Mg2GeSiO6 [R3] | rigid-ion Morse (force field) (remark: without LO-TO splitting) | highest-frequency Γ mode without LO–TO splitting: 892 cm^-1
titanium disulphide [P6_3/mmc], -1.5% uniaxial strain parallel to [0001] | LDA (remark: without LO-TO splitting) | highest-frequency Γ mode without LO–TO splitting: 395 cm^-1
CdI2 [R-3m] | PBE+D3(BJ) (remark: without LO-TO splitting) | highest-frequency Γ mode without LO–TO splitting: 133 cm^-1
NbSiC2 [P3m1] | GGA-PBE (remark: without LO-TO splitting) | highest-frequency Γ mode without LO–TO splitting: 760 cm^-1
HgCl [I4/mmm], on the lattice of HgBr | PBEsol+D3(BJ) (remark: doubtful: it relaxed to a cell whose proportions differ from the given one's by over 8%; without LO-TO splitting) | highest-frequency Γ mode without LO–TO splitting: 260 cm^-1 [measured: unstrained HgCl (I4/mmm): highest zone-centre phonon 270 cm⁻¹ (A1g symmetric Hg-Cl stretch, Raman)]
moly disulfide, nanosheet, uniaxial ε = +3% along the shortest lattice translation | r²SCAN (remark: without LO-TO splitting) | highest-frequency Γ mode without LO–TO splitting: 464 cm^-1
AgInSn [F-43m] | PET-OMAD-S (machine-learned potential) (remark: without LO-TO splitting) | highest-frequency Γ mode without LO–TO splitting: 131 cm^-1
LiRhSc2 [Fm-3m] | WC (remark: without LO-TO splitting) | highest-frequency Γ mode without LO–TO splitting: 399 cm^-1
IrNiSi2 [P4mm] | PET-OMat-S (machine-learned potential) (remark: without LO-TO splitting) | highest-frequency Γ mode without LO–TO splitting: 394 cm^-1
cubic zinc monosulfide, +1% uniaxial strain parallel to [111] | PET-MAD-S 1.6 (machine-learned potential) (remark: without LO-TO splitting) | highest-frequency Γ mode without LO–TO splitting: 275 cm^-1 [measured: unstrained ZnS (F-43m): highest zone-centre phonon 277 cm⁻¹ (Raman scattering at room temperature)]
Ta2AuPd [Pmmm] | MACE-MPA-0 (machine-learned potential) (remark: without LO-TO splitting) | highest-frequency Γ mode without LO–TO splitting: 168 cm^-1
W2MoSi6 [C222], -0.5% biaxial strain in the (001) plane | GGA-PBEsol (remark: without LO-TO splitting) | highest-frequency Γ mode without LO–TO splitting: 422 cm^-1